| formula | symmetry | case | functional | remark | result |
|---|---|---|---|---|---|
| trigonal In₂ZrF₆ | P3̄m1 | - | DFT-PBE | - | density 3.23 g/cm^3; E_coh per atom 4.83 eV/atom |
| ReOCl3 | P21/c | - | r2SCAN+rVV10 | - | theoretical energy band gap 1.22 eV |
| trigonal VCl₂ | P3̄1c | - | r2SCAN+U+rVV10 | - | average volume per atom 21.3 Å³/atom |
| monoclinic MgBe₃Si₄N₈ | P2₁ | - | DFT-PBEsol | - | net spin moment 0.00 μB per atom |
| monoclinic CuZnF₄ | P2₁/c | - | DFT-r2SCAN | - | density 4.96 g/cm^3; formation energy ΔE_cp relative to the most competing phases 7 meV per atom; E_coh per atom 3.69 eV/atom |
| trigonal Co₄Si | P3̄m1 | - | DFT-r2SCAN | - | density 7.41 g/cm^3; formation energy ΔE_cp relative to the most competing phases 290 meV per atom; E_coh per atom 4.62 eV/atom; N(E_F) 0.52 per eV per atom |
| orthorhombic OsSi₃P₃H | Cmc2₁ | - | DFT-r2SCAN | - | ΔE_f -0.28 eV/atom |
| orthorhombic Cs₂CaPt₂ | Ibam | - | DFT-PBE | - | average volume per atom 39.8 Å³/atom |
| monoclinic NaNi₃AlO₅ | P2/m | - | DFT-r2SCAN | - | net spin moment 0.00 μB per atom |
| monoclinic NaLiLu₂O₄ | P2/c | - | DFT-HSE06 | - | theoretical energy band gap 5.64 eV |
| rhombohedral RuMoCl₆ | R3 | - | r2SCAN+U | - | maximum atomic magnetic moment μ_max 2.14 μ_B; saturation magnetisation μ_0M_s 0.00 T; lowest energy among non-FM spin configurations, referenced to FM -7 meV per magnetic atom |
| cubic Cs₂AgFeF₆ | Fm3̄m | - | DFT-HSE06 | - | ΔE_f -2.52 eV/atom |
| ZnAl2S4 | Fd-3m | - | DFT-PBEsol | - | net spin moment 0.00 μB per atom |
| trigonal Mn₂SCl₂ | P3̄m1 | - | r2SCAN+rVV10 | - | maximum atomic magnetic moment μ_max 4.36 μ_B; saturation magnetisation μ_0M_s 0.00 T; lowest energy among non-FM spin configurations, referenced to FM -62.1 meV per magnetic atom |
| monoclinic Pr₃Si₂O₈Cl | C2/c | - | a Pourbaix diagram (r2SCAN, with tabulated energies of ions and oxides) | - | log10 solubility (mol/kg) at pH 13 and 1 V 0.00 |
| orthorhombic SnAs₂O₇ | P2₁2₁2₁ | - | r2SCANh | - | theoretical energy band gap 3.81 eV |
| Zn4AsPI2 | I-4 | - | HSEsol | - | average volume per atom 25.9 Å³/atom |
| tetragonal NaBeP | P4/nmm | start: r²SCAN | G0W0 from r2SCAN | - | lowest direct r2SCAN+G0W0 bandgap 2.78 eV; energy difference between the lowest direct and fundamental quasiparticle gaps (G₀W₀, r²SCAN starting point) 0.07 eV |
| monoclinic Mo₃Al₈ | C2/m | - | DFT-PBE | - | net spin moment 0.00 μB per atom |
| InAl3Te6 | P1 | - | DFT-r2SCAN | - | density 4.71 g/cm^3; formation energy ΔE_cp relative to the most competing phases 11 meV per atom; E_coh per atom 3.20 eV/atom |
| orthorhombic CsMnFeTe₃ | C222₁ | - | r2SCAN+rVV10 | - | density 5.33 g/cm^3; formation energy ΔE_cp relative to the most competing phases 70 meV per atom; E_coh per atom 3.38 eV/atom |
| TlAg(NO2)2 | C2/m | - | DFT-r2SCAN | - | average volume per atom 15.9 Å³/atom |
| tetragonal MnAuCl₅ | I4 | - | r2SCAN+U | - | density 2.76 g/cm^3 |
| rhombohedral Pa₂Mo₂O₁₁ | R3̄m | - | r2SCAN+D4 | - | density 5.10 g/cm^3; formation energy ΔE_cp relative to the most competing phases 37 meV per atom |
| trigonal MgBe₂O₃ | P3m1 | - | DFT-r2SCAN | - | theoretical minimum direct band gap 5.49 eV |
| hexagonal USeS | P6̄2m | - | DFT-r2SCAN | - | ΔE_f -1.71 eV/atom |
| tetragonal Cs₂AuSn | P4̄m2 | - | DFT-r2SCAN | - | net spin moment 0.00 μB per atom |
| rhombohedral Ca₄FeO₅ | R3̄m | - | r2SCAN+U | the magnetic order is undecided | net spin moment 0.40 μB per atom |
| RbVWCl6 | P3m1 | - | r2SCAN+U | - | density 3.28 g/cm^3; formation energy ΔE_cp relative to the most competing phases 15 meV per atom |
| tetragonal Li₂BaSb | P4/nmm | - | DFT-r2SCAN | - | theoretical energy band gap 0.00 eV |
| rhombohedral Co₉Ga₈Ge₂ | R3̄m | - | DFT-r2SCAN | - | net spin moment 0.11 μB per atom |
| KFeTe2 | I-4m2 | - | DFT-r2SCAN | - | ΔE_f -0.56 eV/atom |